Calculated properties

antifluorite Mg2Ge in Fm-3m by PET-OMat-S (machine-learned potential) -> compression modulus 51 GPa; vs measured: bulk modulus = 54.6 GPa (single crystal, from measured single-crystal elastic constants)
Ba2TiSnO6 in P4/mmm by rSCAN (remark: doubtful: it includes the strain energy of another functional's geometry) -> formation energy -2.95 eV atom⁻¹
scheelite SrWO4 in I41/a, No. 88 by PBEsol -> unit-cell edge length a 5.406 Å, c 11.84 Å; vs measured: a = 5.4, c = 11.9 Å (tetragonal)
hcp Zr, (0001) surface, 12.8 Å film by WC (remark: doubtful: it includes the strain energy of another functional's geometry) -> γ_surf 1.75 J/m²; vs measured: Zr (α (hcp), P63/mmc): mean surface energy = 1.9 J/m²
Sc4AlGaN6 in Cmmm, No. 65 by revTPSS -> V/N 10.8 Å³/atom
rock-salt NaBr in Fm-3m by MACE-MPA-0 (machine-learned potential) -> V/N 27.6 Å³/atom; vs measured: volume = 26.64 Å³/atom (diffraction)
cubic SrTiO3 in Pm-3m by rigid-ion Morse (force field) -> V/N 12.1 Å³/atom; vs measured: volume = 11.85 Å³/atom (diffraction)
hydrophilite (CaCl2) by PBEsol -> orientationally averaged refractive index in the long-wavelength limit 1.690; vs measured: refractive index = 1.605 (hydrophilite, at 589 nm)
cubic Li3Bi, neutral bismuth vacancy defect (Vac_{Bi}), 32-atom cell, Li-rich by PBE -> ΔEf 0.77 eV
BiSbSe3 in R3m, sheet, 1 layer by HSE06@PBE (remark: doubtful) -> ionization energy 5.90 eV
In4GaP5 in R3m, No. 160, (11-20) surface, 8.3 Å film by r2SCAN -> ionization energy 5.51 eV
InGaAlAs3 in Imm2, No. 44, (010) surface, 8.3 Å film by PBE -> ionization energy 5.00 eV
GaAl2PAs2 in P3m1, No. 156, neutral lithium interstitial (Li_{i}), 24-atom cell, from the pure elements by WC (remark: doubtful: it includes the strain energy of another functional's geometry) -> ΔEf 0.23 eV
AlAs, film with its surfaces parallel to the (110) planes, about 14 Å thick, with Sb for the outermost As by PBEsol+D3(BJ) -> ionization energy 4.74 eV
SnSiO4 in Pmn21, (100) surface, 8.9 Å film by PBE (remark: doubtful: it includes the strain energy of another functional's geometry) -> γ_surf 1.05 J/m²
Ga3As2Sb in Imm2, No. 44 by PBE+rVV10L (remark: doubtful: the gap is so narrow that the bands may be crossed or inverted) -> calculated direct band gap 0.050 eV
Zn5S3Se2 in R3m, No. 160, (11-20) surface, 5.8 Å film by PBE+D3 -> electron affinity (EA) 3.25 eV
KMnS2 in C2/c, No. 15, (001) surface, 4.9 Å film by PBE -> maximum spin magnetic moment on a single atom 3.345 μ_B
Ga3PAs2 in Imm2, No. 44 by PBEsol -> V/N 21.8 Å³/atom
RuNiGe2 in Pmn21, No. 31, (010) surface, 5.7 Å film by SevenNet-l3i5 (machine-learned potential) -> γ_surf 1.71 J/m²
Y2PBr3 in P4/mmm, No. 123 by PBE (remark: doubtful) -> mean density of states in a window of roughly ±0.4 eV centred on EF 0.254 states/eV per atom
In2GaN3 in P3m1, neutral In vacancy (site 3 of 4), 36-atom cell by PBE+D3 -> total magnetic moment per cell 3 μ_B, maximum spin magnetic moment on a single atom 0.721 μ_B
HfSeTe, arsenic replacing tellurium (As_{Te}) in a sheet, 8.33% As by WC -> mean density of states in a window of roughly ±0.4 eV centred on EF 0.178 states/eV per atom
CrSiTe3 in R-3, sheet, 1 layer by LDA -> directional harmonic mean hole mass ⟨1/mh*⟩⁻¹ 0.279 m₀, maximum spin magnetic moment on a single atom 3.485 μ_B
GeSiO4 in Cc by PBE -> formation energy -2.20 eV atom⁻¹
Mg2GeSiN4 in P21, No. 4 by LDA -> formation energy -1.36 eV atom⁻¹
Si5CGe4 in R3m, No. 160, bismuth replacing silicon (Bi_{Si}) (site 2 of 5), 1 in 15 by PBEsol -> mean density of states in a window of roughly ±0.4 eV centred on EF 0.137 states/eV per atom
TaP in I41md, No. 109, (110) surface, 8.2 Å film by vdW-DF-cx -> work function Φ 4.15 eV
TaNbP2O10 in P4mm, No. 99, neutral oxygen vacancy defect (Vac_{O}) (site 3 of 4), 28-atom cell by LDA (remark: doubtful: the moment doesn't fit the electron count, so bands are partly filled on this k-mesh) -> calculated largest energy gap near the Fermi level 2.738 eV, calculated energy separation between the highest filled and lowest empty states 0.000 eV
rutile-type ZrO2 in P42/mnm, No. 136, neutral nitrogen interstitial (N_{i}), 24-atom cell by PBEsol -> total magnetic moment per cell 1 μ_B, maximum spin magnetic moment on a single atom 0.313 μ_B
GeSb2Te4 in R3m, sheet, 1 layer by optB86b-vdW (remark: doubtful) -> ionization energy 5.37 eV
PdNi in P-3m1, No. 164, (10-10) surface, 9.2 Å film by PBEsol -> mean density of states in a window of roughly ±0.2 eV centred on EF 1.638 states/eV per atom, degree of spin polarisation around EF -66.80 %, maximum spin magnetic moment on a single atom 0.792 μ_B